Calculated properties

When NaZnP (space group P6_3mc) is calculated with PET-MAD-S 1.6 (machine-learned potential), the C44 is 6.59 GPa and the Hill-averaged Poisson ratio is 0.276. When In5PAs4 (space group Cm) is calculated with MACE-MPA-0 (machine-learned potential), the formation energy per atom is -0.24 eV/atom. We ran PBEsol on rock-salt strontium oxide (space group Fm-3m) (remark: without LO-TO splitting) and found that its highest-frequency Γ mode without LO–TO splitting is 205 cm^-1. Experimentally, SrO (Fm-3m) has a highest zone-centre phonon of 224 cm⁻¹. We ran LDA on beta-gallium(II) sulfide ((0001) biaxial strain, ε_∥ = +4.5%, ε_⊥ = 0) and found that its E_strain is 37.07 meV/atom and its direction-averaged in-plane stress σ_ip (positive for tension) is 5.770 GPa. When MgCdZn2Se4 (space group P3m1) is calculated with LDA, the computed bandgap is 1.06 eV. When high quartz (silica) is calculated with LDA, the electron effective mass is 0.97 m_e. As measured, SiO2 (amorphous) has an electron mass of 0.5 m_e (film, tunnelling effective mass, thermally grown thin oxide, Fowler-Nordheim tunnelling). We ran PBEsol on Pb2LaNbO6 (space group Pmm2) (-2% [001] uniaxial strain) and found that its E_strain is 0.895 meV/atom and its σ_uniaxial (tensile > 0) is -0.633 GPa. When CuBS2 (space group R3m) is calculated with PBE (remark: doubtful: the gap is so narrow that the bands may be inverted), the hole effective mass m_h* harmonically averaged over directions is 0.547 m_e. When ordered GaP0.5Sb0.5 (space group R3m) is calculated with PBEsol, the average volume per atom is 24.2 Å3/atom. We ran PBEsol on spinel magnesium indium sulfide (remark: without LO-TO splitting) and found that its highest-frequency Γ mode without LO–TO splitting is 346 cm^-1. We ran GW (G0W0 from PBE) on zinc-blende ZnS (space group F-43m) (+1% uniaxial strain along [110], other dimensions held) and found that its computed minimum direct energy gap is 3.056 eV. When ZnS (sphalerite, F-43m) is measured, the band gap is 3.8 eV (p-type). We ran PBE on Cd2HgS3 (space group Imm2) (-0.75% biaxial strain parallel to (001)) and found that its wavenumber of the lowest-lying optical phonon at the Brillouin zone centre (negative if imaginary) is 30.59 cm^-1. We ran PBEsol on a sheet of ZrVSe2Te2 (+2.4% biaxial strain in its plane) and found that its magnetic moment per atom is 0.22 μB/atom. When ordered MoS1.5Se0.5 (space group P3m1) is calculated with optB88-vdW, the formation energy per atom is -0.99 eV/atom. We ran MACE-MPA-0 (machine-learned potential) on ordered Ga1.5Al0.5O3 (space group Cm) and found that its average volume per atom is 10.7 Å3/atom. When HfZr2TiSi8 (space group Cm) (+2.25% shear deformation between [001] and [010]) is calculated with PET-MAD-S 1.6 (machine-learned potential), the E_strain is 2.670 meV/atom and the shear stress component is 2.409 GPa.